SevenNet-0 (machine-learned potential) gives rhombohedral Ga2 In1 O6 Y1 (R32, #155) a volume of 11.3 Å³/atom. LDA (VWN) predicts that MoNi2Sn (Fm-3m) has a computed band gap of 0.00 eV. DFT (PBEsol) predicts that rhombohedral Al3 N1 O3 (R-3m, #166) (+1% uniaxial strain along [0001]) has an energy relative to the unstrained cell of 1.183 meV/atom and a uniaxial stress, positive in tension of 4.448 GPa. DFT (PBEsol) gives monoclinic Al1 In1 N6 Sc4 (Cm, #8) (+5.4% shear strain between [100] and [010]) (remark: doubtful) a mean electron effective mass of 0.42 m_e. Experimentally, Al0.5In0.5N (alloy, wurtzite, P63mc) has an optical gap of 2.56 eV (film, sputtered on sapphire, degenerate n-type 10^20-10^21 cm-3, Burstein-Moss shifted). HSE06@PBE predicts that trigonal Al1 In1 N2 (P3m1, #156) has a computed band gap of 2.08 eV. DFT (PBEsol) predicts that rhombohedral Ge1 Mg2 O6 Ti1 (R3, #146) (+3.6% biaxial strain in the (0001) plane, other dimensions held) has a hole mass (harmonic mean over directions) of 1.176 m_e, an energy relative to the unstrained cell of 34.68 meV/atom and a mean in-plane stress, positive in tension of 14.75 GPa. Experiment gives CdGa2O4 (Fd-3m) a band gap of 3.5 eV (powder, diffuse reflectance). DFT-LDA predicts that spinel CdGa2O4 has a computed smallest direct gap of 1.552 eV. PW91 gives L10 PdZn (P4/mmm, #123) (remark: without LO-TO splitting) a highest zone-center phonon frequency of 177 cm-1. DFT (PBE) predicts that a two-dimensional (2D) nanosheet of I3 Y1 (on the lattice of SbI3) has an electron affinity of 3.49 eV. Experiment gives Ga1 N1 (P63mc) a C33 of 389.9 GPa (wurtzite, single crystal, 303 K, resonant ultrasound spectroscopy with laser-Doppler interferometry), a C44 of 105 GPa (wurtzite, single crystal, bulk), a Poisson's ratio of 0.23 (wurtzite), a Knoop hardness of 10.8 GPa (wurtzite, 300 K), a longitudinal speed of sound of 7.799 km/s (single crystal, average of measured single-crystal elastic constants) and a transverse speed of sound of 4.44 km/s (from the single-crystal elastic constants). r2SCAN meta-GGA gives Ga1 N1 an elastic constant C33 of 400.8 GPa, an elastic constant C44 of 98.02 GPa, a Poisson's ratio (Hill average) of 0.257, a Vickers hardness (empirical estimate) of 17.26 GPa, a longitudinal speed of sound in a polycrystal of 7.560 km/s and a transverse speed of sound in a polycrystal of 4.324 km/s. As measured, unstrained BaCoO3 (P-6m2) has a volume of 13.11 Å³/atom (diffraction). DFT (PBEsol) gives 2H-BaCoO3 (P6_3/mmc, #194) (+1% biaxial strain in the (0001) plane) a volume of 13.1 Å³/atom. MACE-MPA-0 (machine-learned potential) gives cubic Al1 Co1 Nb2 (F-43m, #216) a shear modulus (Hill average) of 11.85 GPa, a Young's modulus (Hill average) of 34.67 GPa, an elastic constant C11 of 194.5 GPa, an elastic constant C12 of 140.0 GPa, an elastic constant C44 of 6.26 GPa and a Poisson's ratio (Hill average) of 0.464. DFT-LDA predicts that rhombohedral Be1 Hg3 Mg3 S7 (R3m, #160) has a formation energy of -0.86 eV/atom. WC predicts that Li2NbTaO6 (R3) has a computed smallest direct gap of 4.073 eV. r2SCAN+rVV10 gives orthorhombic Mo3 Re1 S8 (Pmm2, #25) a density of states within about 0.4 eV of the Fermi level of 0.230 states/eV per atom. PET-OMAD-S+D3(BJ) (machine-learned potential) gives orthorhombic Ge1 O6 Si2 (C222, #21) (+2% biaxial strain in the (001) plane) a volume of 14.7 Å³/atom.